{"compound": "AlIn2N3", "space_group": "No. 164", "system": "at 3 GPa", "method": "DFT (PBEsol)", "remark": "without LO-TO splitting", "highest Γ-point phonon frequency [cm^-1]": 617}
{"compound": "Cu3C", "space_group": "No. 182", "method": "DFT-LDA", "density of states within about 0.2 eV of the Fermi energy [states/eV per atom]": 0.655}
{"compound": "VAlO4", "space_group": "No. 216", "system": "at 6 GPa", "method": "G0W0+BSE", "electron–hole binding energy of the lowest direct excitonic state [eV]": 2.816, "first bright exciton energy E_X [eV]": 4.478, "index of refraction n at a wavelength of 589 nm accounting for electron-hole attraction": 1.597}
{"compound": "cubic perovskite NbBaO3", "space_group": "No. 221", "experiment": "volume 13.18 Å³/atom (diffraction)", "method": "hybrid DFT (HSE06)", "volume per atom [Å3/atom]": 13.6}
{"compound": "AlCaSi", "space_group": "No. 74", "method": "PET-OMAD-S (machine-learned potential)", "bulk elastic modulus [GPa]": 64}
{"compound": "ZrHfFe2Mn2Si4", "space_group": "No. 21", "system": "+3.6% shear strain between [010] and [001]", "method": "DFT (r2SCAN)", "mean NN distance [angstrom]": 2.419, "shortest Si nearest-neighbour distance [angstrom]": 2.300, "maximum distance from Si to its first-shell neighbors [angstrom]": 2.382}
{"compound": "AlHfC2", "space_group": "No. 123", "system": "+2.4% uniaxial strain along [001], other dimensions held", "method": "hybrid DFT (HSE06)", "density of states within about 0.2 eV of the Fermi energy [states/eV per atom]": 0.514, "average Fermi velocity [10⁵ m/s]": 4.687, "energy difference ΔE with respect to the unstrained lattice [meV per atom]": 7.413, "stress along the uniaxial loading direction (positive for tension) [GPa]": 8.076}
{"compound": "Pt2AuAg3", "space_group": "P4/mmm", "system": "at 3 GPa", "method": "hybrid DFT (HSE06)", "remark": "without LO-TO splitting", "highest Γ-point phonon frequency [cm^-1]": 185}
{"compound": "In3B2AsSb4", "space_group": "R3m", "method": "DFT (PBEsol)", "lowest ω_opt(Γ) (< 0 if imaginary) [cm^-1]": 24.96}
{"compound": "TaAl3O7", "space_group": "No. 20", "method": "hybrid DFT (HSE06)", "remark": "without LO-TO splitting", "highest Γ-point phonon frequency [cm^-1]": 991}
{"compound": "Cd2Hg2ZnS5", "space_group": "I-4m2", "system": "-1% biaxial strain in the (001) plane", "method": "DFT (PBEsol)", "energy difference ΔE with respect to the unstrained lattice [meV per atom]": 0.796, "average of the two in-plane principal stresses (tension taken as positive) [GPa]": -0.541}
{"compound": "CsO4Br", "space_group": "No. 141", "method": "SG4", "calculated band gap [eV]": 3.25}
{"compound": "Al", "space_group": "No. 191", "method": "MS2", "density of states within about 0.2 eV of the Fermi energy [states/eV per atom]": 0.439, "average Fermi velocity [10⁵ m/s]": 13.53}
{"compound": "Sn2KCsO3", "space_group": "No. 5", "system": "on the lattice of CsKPb2O3", "method": "DFT (r2SCAN)", "mean NN distance [angstrom]": 2.335, "⟨d⟩ from the Sn site to its 3 NNs [angstrom]": 2.059}
{"compound": "Ti2Ru2NiCuAl2", "space_group": "P-4m2", "method": "hybrid DFT (HSE06)", "calculated band gap [eV]": 0.00}
{"compound": "Al3PtNb2", "space_group": "No. 194", "method": "DFT (PBEsol)", "resistivity ρ at 300 K [uOhm cm]": 17.1}
{"compound": "Sr2Ca2SbBiO", "space_group": "No. 107", "system": "+1% uniaxial strain along [001]", "method": "hybrid DFT (HSE06)", "calculated band gap [eV]": 1.43}
{"compound": "Zn2NbTi", "space_group": "No. 123", "method": "PET-OMAD-S (machine-learned potential)", "volume per atom [Å3/atom]": 15.1}
{"compound": "Ag2BiGaO4", "space_group": "P-3m1", "method": "hybrid DFT (HSE06)", "remark": "without LO-TO splitting", "highest Γ-point phonon frequency [cm^-1]": 639}
{"compound": "Na2HOCl", "space_group": "P21/m", "method": "SevenNet-l3i5 (machine-learned potential)", "formation energy from the elements [eV/atom]": -1.53}
{"compound": "NiYSb", "space_group": "No. 216", "method": "DFT (PBEsol)", "formation energy from the elements [eV/atom]": -0.95}
{"compound": "NiTe2", "space_group": "No. 58", "method": "DFT-LDA", "remark": "without LO-TO splitting", "highest Γ-point phonon frequency [cm^-1]": 207}
{"compound": "PbSnTl2S3", "space_group": "No. 8", "method": "DFT (PBEsol)", "isotropic shear modulus μ (Hill approximation) [GPa]": 16.55, "E_Hill [GPa]": 42.02, "ω_max(Γ) of the simulation cell [cm^-1]": 249.7, "mixing energy relative to Tl2Pb2S3 and Tl2Sn2S3 in the C2/m structure [meV per atom]": 0.330, "Poisson's ratio (Hill)": 0.270, "longitudinal sound velocity v_l (polycrystalline) [km s⁻¹]": 2.651}
{"compound": "Cs2HOCl", "space_group": "No. 11", "method": "DFT (PBEsol)", "formation energy from the elements [eV/atom]": -1.62}
{"compound": "BiKF6", "space_group": "No. 149", "method": "HISS", "calculated band gap [eV]": 7.12}
{"compound": "Al2AgCo2", "space_group": "No. 8", "method": "hybrid DFT (HSE06)", "magnetic moment [Bohr magnetons per atom]": 0.72}
{"compound": "AsSe5F", "space_group": "No. 1", "method": "HSE06+D3(BJ)", "volume per atom [Å3/atom]": 24.5}
{"compound": "W2InKO8", "space_group": "No. 164", "method": "DFT (PBEsol)", "elastic stiffness constant C33 [GPa]": 31.96, "elastic stiffness constant C44 [GPa]": 11.11, "Poisson's ratio (Hill)": 0.283, "longitudinal sound velocity v_l (polycrystalline) [km s⁻¹]": 3.254, "aggregate shear-wave velocity V_S [km s⁻¹]": 1.791, "Debye temperature from elastic constants [K]": 227.2}
{"compound": "Rh6GaSn", "space_group": "Cmmm", "method": "DFT (PBEsol)", "bulk elastic modulus [GPa]": 240}
{"compound": "vacancy-ordered double perovskite Cs2TeBr6", "experiment": "optical gap 2.2 eV (optical)", "method": "RS-DDH", "calculated band gap [eV]": 3.33}
{"compound": "Zn2CaSiAs", "space_group": "No. 107", "method": "TM", "volume per atom [Å3/atom]": 18.5}
{"compound": "SnSi2Ge3", "space_group": "No. 156", "system": "-1% biaxial strain in the (0001) plane", "method": "AM05", "volume per atom [Å3/atom]": 23.5}